Simulation summary

Crystal & Symmetry & Method & Cell length a [angstrom] & experimental value \\
\hline
ZnAl2O4 spinel & - & r²SCAN & 8.078 & a = 8.086 Å (spinel, X-ray diffraction) \\
ErAu & Pm-3m & r2SCAN+D3 & 3.516 & a = 3.527 Å (diffraction) \\
half-Heusler HoNiSb & - & optB86b-vdW & 6.285 & a = 6.29 Å (diffraction) \\
cubic SrF2 & - & RPBE & 5.964 & a = 5.8 Å (cubic, 300 K) \\